ZrOS (P213) was studied in r2SCAN+rVV10, where its cell volume per atom equals 15.5 Å^3/atom. As measured, it has a volume of 15.40 Å³/atom (diffraction).
Within r²SCAN, Na2Sr(CO3)2 (R-3) is found to have a cell volume per atom of 12.8 Å^3/atom.
Within r²SCAN, AgAsF6 (R-3) (no spin) is found to have a cell volume per atom of 14.0 Å^3/atom.
Within r2SCAN+rVV10, tetragonal IrNiLa2Si6 (P4mm) is found to have a cell volume per atom of 17.4 Å^3/atom.
Within r²SCAN, rock-salt SnAs is found to have a cell volume per atom of 23.8 Å^3/atom.
orthorhombic LiSi2N3 (Cmc21) was studied in rev-vdW-DF2, where its cell volume per atom equals 9.8 Å^3/atom.
trigonal Be2CaSb2 (P-3m1) was studied in r2SCAN+rVV10, where its cell volume per atom equals 21.9 Å^3/atom.
Within r²SCAN, cubic InCdYCa (F-43m) is found to have a cell volume per atom of 26.9 Å^3/atom.
Within r2SCAN+rVV10, tetragonal AlAgGeSe4 (I-4) is found to have a cell volume per atom of 24.8 Å^3/atom.
Within r2SCAN+rVV10, Sn2BrF3 (P-3m1) is found to have a cell volume per atom of 21.2 Å^3/atom.
tetragonal TiYGeH (I4/mmm) was studied in r²SCAN, where its cell volume per atom equals 16.1 Å^3/atom.
Na2Be3Al2F14 (P21/m) was studied in r2SCAN+rVV10, where its cell volume per atom equals 13.4 Å^3/atom.
Within r²SCAN, La2Ge2Br (I41/amd) is found to have a cell volume per atom of 29.1 Å^3/atom.
Within r2SCAN+rVV10, tetragonal CdLi2SiO4 (I-4) is found to have a cell volume per atom of 11.1 Å^3/atom. Measurements on CdLi2SiO4 (Pnma) find a volume of 11.11 Å³/atom (diffraction).
trigonal PbLi2S2 (P-3m1) was studied in r2SCAN+rVV10, where its cell volume per atom equals 20.0 Å^3/atom.
Within PBE0, orthorhombic Rb2Po2O5 (Pba2) is found to have a cell volume per atom of 19.6 Å^3/atom.
Within r²SCAN, Na3CaNiGe (P4/nmm) is found to have a cell volume per atom of 28.4 Å^3/atom.
Within r²SCAN, tetragonal PtSO4 (P42/m) is found to have a cell volume per atom of 13.7 Å^3/atom.
cubic RhPo2 (Pa-3) was studied in r²SCAN, where its cell volume per atom equals 25.6 Å^3/atom.
Within r²SCAN, cubic PtCa2Li (Fm-3m) is found to have a cell volume per atom of 22.9 Å^3/atom.
Within r²SCAN, cubic Tl3Dy (Pm-3m) is found to have a cell volume per atom of 26.3 Å^3/atom.
orthorhombic GaZn5 (Cmmm) was studied in r²SCAN, where its cell volume per atom equals 14.8 Å^3/atom.
Within r2SCAN+rVV10, orthorhombic Cs7S4I8 (C222) is found to have a cell volume per atom of 44.1 Å^3/atom.
trigonal NbCoLiS4 (P3m1) was studied in r²SCAN, where its cell volume per atom equals 16.7 Å^3/atom.
Within r2SCAN+rVV10, trigonal In2ZnSeS2 (P3m1) is found to have a cell volume per atom of 25.4 Å^3/atom.
Within HSE06, trigonal ZnMgCaP2 (P3m1) is found to have a cell volume per atom of 20.4 Å^3/atom.
Within r²SCAN, tetragonal PbSr3S4 (I4/mmm) is found to have a cell volume per atom of 27.4 Å^3/atom.
Within PBE, rhombohedral ZrHfN (R3m) is found to have a cell volume per atom of 16.0 Å^3/atom.
monoclinic InTeBr (P21/c) was studied in optB86b-vdW, where its cell volume per atom equals 34.7 Å^3/atom. Measurements on it find a volume of 34.31 Å³/atom (diffraction).
Within r2SCAN+rVV10, orthorhombic SO2 (Aea2) is found to have a cell volume per atom of 17.0 Å^3/atom. In experiments on it, the volume is 18.45 Å³/atom (143 K, diffraction).
monoclinic TbKGeS4 (P21) was studied in r²SCAN, where its cell volume per atom equals 25.7 Å^3/atom. As measured, TbKGeS4 (P21) has a volume of 25.19 Å³/atom (298 K, diffraction).
monoclinic YN3H6 (P21/c) was studied in r2SCAN+D3, where its cell volume per atom equals 10.7 Å^3/atom.